Computed values

compound & symmetry & case & measured & method & remark & result \\
\hline
TaNbO5 & Cmcm & - & - & HSE06@PBE & - & theoretical band gap 3.15 eV \\
Na2Ge2Cl3Br3 & P-4m2 & - & - & PBEsol & - & energy of formation -1.04 eV/atom \\
GaScO$_3$ & C2/m & - & - & PBEsol & - & mean electron mass 1.16 m_e \\
enargite Cu$_3$AsS$_4$ & - & (001) biaxial strain, ε = +1.6% & unstrained Cu3AsS4 (Pmn21): volume = 18.46 Å³/atom (diffraction) & LDA & - & volume 17.7 Å³/atom \\
PbSiC$_2$ & P-4m2 & - & - & PBE+D3 & - & volume 13.9 Å³/atom \\
Al$_5$P$_3$As$_2$ & I-4m2 & - & - & PBE & without LO-TO splitting & top optical phonon 451 cm-1 \\
delta-Ni$_3$Nb & - & (010) biaxial strain, ε = -1.2% & - & vdW-DF-cx & - & density of states within about 0.2 eV of the Fermi level 0.666 states/eV per atom; energy relative to the unstrained cell 5.231 meV/atom; mean in-plane stress, positive in tension -5.875 GPa \\
MnRh & Pm-3m & - & a = 3.051 Å (diffraction) & PBEsol & - & density 9.829 g/cm³; mean distance to the nearest neighbour 2.587 Å; lattice constant a 2.988 Å; mean distance from the Mn site to its 8 nearest neighbours 2.587 Å \\
Co$_2$ScKO$_6$ & P4/mmm & - & - & MACE-MPA-0 (machine-learned potential) & - & volume 10.7 Å³/atom \\
Mo$_2$SSe$_2$Te & P3m1 & ε_[0001] = -1.5%, uniaxial & - & PBE+D3(BJ) & - & lattice constant a 3.296 Å; lattice constant c 12.60 Å; density 7.134 g/cm³; mean distance to the nearest neighbour 2.518 Å; shortest distance from S to its first shell of neighbours 2.424 Å; longest distance from S to its first shell of neighbours 2.424 Å \\
VCrO$_3$ & R3c & (0001) biaxial strain, ε = +1% & - & r2SCAN & - & density of states within about 0.2 eV of the Fermi level 0.355 states/eV per atom; spin polarisation near the Fermi level -100 %; largest spin moment on one atom 2.222 μB \\
Hf$_2$PbSrO$_6$ & Pmm2 & - & - & PBEsol & - & energy of formation -2.97 eV/atom \\
NbCoAl & Amm2 & - & - & PBE & - & volume 14.2 Å³/atom \\
SnGeSe2 & - & sheet, +2% uniaxial strain along a shortest lattice vector, other dimensions held & - & PBE & - & mean distance to the nearest neighbour 2.625 Å; height between the outermost atoms 2.681 Å; shortest distance from Ge to its first shell of neighbours 2.542 Å; longest distance from Ge to its first shell of neighbours 2.707 Å \\
Al$_8$Te$_2$Se$_3$S$_3$ & Cm & (100) biaxial strain, ε = -2.25% & - & r2SCAN+D3(BJ) & - & longest distance from Al to its first shell of neighbours 2.601 Å; strain normal to the (100) plane 1.379 % \\
GaIn$_2$As$_3$ & Cm & - & - & PBEsol & - & volume 26.3 Å³/atom \\
Re$_2$SSe$_3$ & P3m1 & - & - & MS2 & doubtful: it includes the strain energy of another functional's geometry & energy of formation -0.10 eV/atom \\
orthorhombic strontium zirconate & Pnma & - & a = 4.1 Å (perovskite, on the paper's own axes), density = 5.458 g/cm³ (perovskite, from unit-cell volume) & r2SCAN & - & lattice constant a 5.844 Å; lattice constant b 8.218 Å; lattice constant c 5.801 Å; density 5.408 g/cm³; mean distance to the nearest neighbour 2.187 Å; shortest distance from Zr to another atom 2.101 Å \\
SnZnAl$_2$O$_6$ & P-6m2 & - & - & MACE-MPA-0 (machine-learned potential) & - & lowest optical phonon at the zone centre (negative if imaginary) -95.47 cm⁻¹ \\
NbRbNaSe$_2$ & P3m1 & - & - & PET-OMat-S (machine-learned potential) & - & lowest optical phonon at the zone centre (negative if imaginary) 51.62 cm⁻¹ \\
CdZnTe$_2$ & P3m1 & ε_[11-20] = -2.25%, uniaxial & - & PBE & - & hole mass (harmonic mean over directions) 0.217 m_e; energy relative to the unstrained cell 2.543 meV/atom; uniaxial stress, positive in tension -1.041 GPa \\
TiHfS$_4$ & - & nanosheet & - & optB88-vdW & - & electron affinity 5.96 eV \\
LiH$_4$CoO$_4$ & P-1 & - & - & optB86b-vdW & - & hole mass (harmonic mean over directions) 5.715 m_e \\
AlZnScO$_4$ & R3m & - & - & PBE & doubtful: it includes the strain energy of another functional's geometry & energy of formation -2.75 eV/atom \\
La$_4$MgP$_4$O & P-43m & in the unit cell of MgY$_4$P$_4$O & - & HSE03 & - & theoretical smallest direct gap 0.176 eV \\
RuRhAl2 & P4/mmm & +1% uniaxial strain along [110] & - & PBE & - & lattice constant a 3.013 Å; lattice constant c 5.986 Å; density 7.884 g/cm³; mean distance to the nearest neighbour 2.582 Å; shortest distance from Rh to its first shell of neighbours 2.615 Å; longest distance from Rh to its first shell of neighbours 2.636 Å \\
Sn$_2$AuCu$_2$Ag & I4mm & - & - & PBE & - & density of states within about 0.2 eV of the Fermi level 0.314 states/eV per atom \\
TaNb3N4 & Imm2 & - & - & revPBE & - & density of states within about 0.2 eV of the Fermi level 0.085 states/eV per atom \\
bcc Sn & Im-3m & - & Sn (white tin, I41/amd): density = 7.3 g/cm³ (293 K) & PBEsol & - & density 7.538 g/cm³; mean distance to the nearest neighbour 3.239 Å; lattice constant a 3.740 Å; mean distance from the Sn site to its 8 nearest neighbours 3.239 Å \\
AlScInN$_3$ & Cm & in the unit cell of InGaAlN$_3$ & - & PBEsol & - & theoretical band gap 2.04 eV \\
ZnMgGe$_2$O$_6$ & R3 & ε_[11-20] = -1.2%, uniaxial & - & rigid-ion Morse (force field) & - & volume 9.8 Å³/atom \\
Cd$_6$S$_5$Se & Cm & (001) biaxial strain, ε = +1% & - & PBEsol & - & energy relative to the unstrained cell 0.891 meV/atom; mean in-plane stress, positive in tension 0.672 GPa \\